Simulation summary

YTaN2O (P4mm) was studied in DFT (LDA) (remark: doubtful: it relaxed to a cell whose proportions differ from the given one's by over 8%), where its volume equals 13.0 Å³ per atom.
Within DFT-PBEsol, WCo3 (Pm-3n) (FM) is found to have a volume of 11.6 Å³ per atom. In the lab, WCo3 (P63/mmc) shows a volume of 11.69 Å³/atom (diffraction).